First-principles data

Calculations on CaCd in R3̄m with optB88-vdW yield a density of states N(E) averaged over approximately EF ± 0.4 eV of 0.681 states/eV per atom.
Calculations on AsB₃N₄ in P4̄3m with GFN1-xTB (tight binding) yield an average volume per atom of 8.2 Å³ per atom.
With PET-OMAD-S (machine-learned potential), we obtain for AuSb₂ in Pa3̄ an average volume per atom of 24.8 Å³ per atom. As measured, it has a volume of 24.60 Å³/atom (diffraction).
Calculations on CaAl₂C₂ in P3̄m1 with WC yield an electron band mass of 0.38 m₀.